At the r²SCAN level, a Pb atom occupying an Al lattice site in NbWAlC [P6_3mc] (substitution level 1/8) shows an a-axis lattice constant of 3.075 angstrom, a lattice constant c of 13.74 angstrom, an avg. dopant–NN distance (12 neighbors) of 2.983 angstrom and a volumetric strain based on volume per atom of 1.851 %. According to r²SCAN, a Sn atom occupying an In lattice site in Sc2InN3 [P-3m1] (substitution level 1/8) has an a-axis lattice constant of 3.227 angstrom, a lattice constant c of 15.65 angstrom, an avg. dopant–NN distance (6 neighbors) of 2.240 angstrom and a volumetric strain based on volume per atom of -0.234 %. According to GGA-PBE, NbBi [I4_1md] has an a-axis lattice constant of 3.848 angstrom, a lattice constant c of 12.53 angstrom, a ρ of 10.81 g/cm3, an average nearest-neighbor distance ⟨dNN⟩ of 2.886 angstrom and a shortest interatomic distance of 2.886 angstrom. At the GGA-PBE level, beta-Sn [I4_1/amd] shows an a-axis lattice constant of 5.915 angstrom, a lattice constant c of 3.220 angstrom, a ρ of 7.001 g/cm3, an average nearest-neighbor distance ⟨dNN⟩ of 3.065 angstrom and a shortest interatomic distance of 3.065 angstrom. Measurements on it find a = 5.83, c = 3.18 Å (β) and a density of 7.31 g/cm³ (white, tetragonal, 298 K). According to GGA-PBE, a N atom occupying a C lattice site (site 2 of 3) in 6H-SiC [P6_3mc] (substitution level 1/24) has an a-axis lattice constant of 3.090 angstrom, a lattice constant c of 15.15 angstrom, an avg. dopant–NN distance (4 neighbors) of 1.927 angstrom and a volumetric strain based on volume per atom of -0.441 %. At the GGA-PBEsol level, CoCu4 [C2/m] shows an a-axis lattice constant of 8.335 angstrom, a length of lattice vector b of 2.472 angstrom, a lattice constant c of 6.168 angstrom, a ρ of 9.335 g/cm3, an average nearest-neighbor distance ⟨dNN⟩ of 2.472 angstrom and a ∠(a, c) of the conventional cell of 118.8 °. At the PBE+D3(BJ) level, a Ga atom occupying a Nb lattice site in NbWS3Te [P3m1] (substitution level 1/4) shows an a-axis lattice constant of 3.249 angstrom, a lattice constant c of 12.96 angstrom, an avg. dopant–NN distance (3 neighbors) of 2.287 angstrom and a volumetric strain based on volume per atom of 2.597 %. At the GGA-PBEsol level, a Cs atom occupying a Rb lattice site in Rb2Pt3S4 [Fmmm] (substitution level 1/8) shows an a-axis lattice constant of 6.388 angstrom, a length of lattice vector b of 10.85 angstrom, a lattice constant c of 12.94 angstrom, an avg. dopant–NN distance (18 neighbors) of 3.795 angstrom and a volumetric strain based on volume per atom of 1.002 %. At the GGA-PBEsol level, Y6ScAlN8 [C2/m] shows an a-axis lattice constant of 21.84 angstrom, a length of lattice vector b of 3.340 angstrom, a lattice constant c of 5.816 angstrom and a ∠(a, c) of the conventional cell of 95.44 °. At the GGA-PBEsol level, GaAlNAs [P3m1] shows an a-axis lattice constant of 3.566 angstrom and a lattice constant c of 5.990 angstrom. At the GGA-PBE level, a Cl atom occupying a Te lattice site (next to 2 Mn and 2 Zn) in MnZn2Te3 [Cm] (substitution level 1/18) shows an a-axis lattice constant of 7.618 angstrom, a length of lattice vector b of 13.23 angstrom, a lattice constant c of 4.354 angstrom, an avg. dopant–NN distance (4 neighbors) of 2.879 angstrom and a volumetric strain based on volume per atom of 0.128 %. According to GGA-PBE, CuAl3 [Pm-3m] has an a-axis lattice constant of 3.931 angstrom, a ρ of 3.950 g/cm3, an average nearest-neighbor distance ⟨dNN⟩ of 2.780 angstrom and a mean bond length at the Cu site for 12-fold coordination of 2.780 angstrom. At the GGA-PBE level, Ge2SiC [P3m1] shows an a-axis lattice constant of 3.596 angstrom and a lattice constant c of 6.087 angstrom. At the GGA-PBEsol level, a Pb atom occupying an In lattice site in CdInAlO4 [R3m] (1 in every 4, with +1.5% equibiaxial strain parallel to (0001) in the ordered crystal's frame) shows an a-axis lattice constant of 3.370 angstrom, a lattice constant c of 26.95 angstrom, an avg. dopant–NN distance (6 neighbors) of 2.296 angstrom and a volumetric strain based on volume per atom of 1.169 %. According to GGA-PBEsol, a P atom occupying a Si lattice site (site 7 of 8) in GeSi2 [P3m1] (3.12% P doping) has an a-axis lattice constant of 3.905 angstrom, a lattice constant c of 18.99 angstrom, an avg. dopant–NN distance (4 neighbors) of 2.364 angstrom and a volumetric strain based on volume per atom of -0.465 %. At the GGA-PBEsol level, Rb3Au3Sb2 [R-3m] shows an a-axis lattice constant of 6.392 angstrom, a lattice constant c of 21.80 angstrom, a ρ of 7.045 g/cm3, an average nearest-neighbor distance ⟨dNN⟩ of 3.052 angstrom and a mean bond length at the Rb site for 14-fold coordination of 3.861 angstrom. In the lab, it shows a = 6.443, c = 21.69 Å (cell listed by Materials Cloud). According to GGA-PBE, Al substituting for Si (site 3 of 4) in TiPt2NiSi4 [Pm] (12.5% Al) has an a-axis lattice constant of 5.467 angstrom, a length of lattice vector b of 3.557 angstrom, a lattice constant c of 6.132 angstrom, an avg. dopant–NN distance (8 neighbors) of 2.602 angstrom and a volumetric strain based on volume per atom of 0.753 %. At the GGA-PBEsol level, CdAs2O6 [P-31m] shows an a-axis lattice constant of 4.880 angstrom, a lattice constant c of 4.889 angstrom, a ρ of 5.899 g/cm3, an average nearest-neighbor distance ⟨dNN⟩ of 1.902 angstrom and a shortest interatomic distance of 1.851 angstrom. In experiments on it, a = 4.827, c = 4.866 Å (293 K, diffraction). According to LDA, ordered Ga0.5Al0.5N [P3m1] has an a-axis lattice constant of 3.125 angstrom, a lattice constant c of 10.11 angstrom, a ρ of 4.844 g/cm3, an average nearest-neighbor distance ⟨dNN⟩ of 1.899 angstrom and a shortest interatomic distance of 1.886 angstrom. At the GGA-PBE level, Nb4C2PS [P-6m2] (under +2.4% of biaxial strain in the (0001) plane) shows an a-axis lattice constant of 3.382 angstrom and a lattice constant c of 11.39 angstrom. At the PBE+D3(BJ) level, Sn2S2SeTe [P3m1] shows an a-axis lattice constant of 3.803 angstrom and a lattice constant c of 11.99 angstrom. According to GGA-PBEsol, a Cl atom occupying a S lattice site in ordered GeS0.5Te0.5 [Cm] ((100) biaxial strain ε = -2% ({0001} in hexagonal indices), substitution fraction 1/9) has an a-axis lattice constant of 7.340 angstrom, a length of lattice vector b of 3.902 angstrom, a lattice constant c of 6.664 angstrom, an avg. dopant–NN distance (3 neighbors) of 2.810 angstrom and a volumetric strain based on volume per atom of 1.232 %. At the GGA-PBE level, a C atom occupying a N lattice site (site 2 of 3) in B2NP [Cm] (substitution level 1/6) shows an a-axis lattice constant of 15.04 angstrom, a length of lattice vector b of 2.850 angstrom, a lattice constant c of 5.139 angstrom, an avg. dopant–NN distance (4 neighbors) of 1.659 angstrom and a volumetric strain based on volume per atom of -0.124 %. According to PBE+D3(BJ), NaAlTe2 [Amm2] has an a-axis lattice constant of 3.876 angstrom, a length of lattice vector b of 3.843 angstrom and a lattice constant c of 14.82 angstrom. According to PBE+D3(BJ), HgSO4 [Pmn2_1] has an a-axis lattice constant of 6.616 angstrom, a length of lattice vector b of 4.860 angstrom, a lattice constant c of 4.912 angstrom, a ρ of 6.238 g/cm3, an average nearest-neighbor distance ⟨dNN⟩ of 1.620 angstrom and a mean spacing of neighbouring layers of 4.860 angstrom. Experimentally, it has a = 6.581, b = 4.785, c = 4.821 Å (diffraction, on the paper's own axes) and a density of 6.49 g/cm³ (orthorhombic, experimental density). At the GGA-PBE level, ZrVSi [P4/nmm] shows an a-axis lattice constant of 3.689 angstrom, a lattice constant c of 7.239 angstrom, a ρ of 5.741 g/cm3, an average nearest-neighbor distance ⟨dNN⟩ of 2.618 angstrom and a shortest interatomic distance of 2.560 angstrom. As measured, ZrVSi (P4/nmm) has a = 3.695, c = 7.212 Å (diffraction). At the r²SCAN level, Ge substituting for Ga (site 1 of 3) in Ga3AlO6 [R3] (1 in 12) shows an a-axis lattice constant of 4.949 angstrom, a lattice constant c of 13.38 angstrom, an avg. dopant–NN distance (6 neighbors) of 2.053 angstrom and a volumetric strain based on volume per atom of 1.231 %. According to GGA-PBE, a vanadium atom occupying a Ti lattice site in BaTiO3 [Amm2] (substitution level 1/6) has an a-axis lattice constant of 3.993 angstrom, a length of lattice vector b of 5.785 angstrom, a lattice constant c of 5.817 angstrom, an avg. dopant–NN distance (4 neighbors) of 1.915 angstrom and a volumetric strain based on volume per atom of -0.864 %. According to r2SCAN+D3(BJ), As substituting for Se (3-fold site) in orthorhombic Sb2Se3 [Pnma] (1 in 24) has an a-axis lattice constant of 12.13 angstrom, a length of lattice vector b of 3.974 angstrom, a lattice constant c of 11.44 angstrom, an avg. dopant–NN distance (3 neighbors) of 2.695 angstrom and a volumetric strain based on volume per atom of -0.454 %. According to GGA-PBE, ZnS [Cm] has an a-axis lattice constant of 6.664 angstrom, a length of lattice vector b of 11.54 angstrom and a lattice constant c of 15.89 angstrom. According to r²SCAN, Zn substituting for In (next to 1 As and 5 P) in In3P2As [I4/mmm] (1 in 15) has an a-axis lattice constant of 3.922 angstrom, a lattice constant c of 16.68 angstrom, an avg. dopant–NN distance (6 neighbors) of 2.716 angstrom and a volumetric strain based on volume per atom of -0.587 %. At the GGA-PBE level, a S atom occupying a N lattice site in Ta2NbN3 [P-6] (substitution level 1/18) shows an a-axis lattice constant of 5.286 angstrom, a lattice constant c of 2.941 angstrom, an avg. dopant–NN distance (5 neighbors) of 2.342 angstrom and a volumetric strain based on volume per atom of 2.780 %.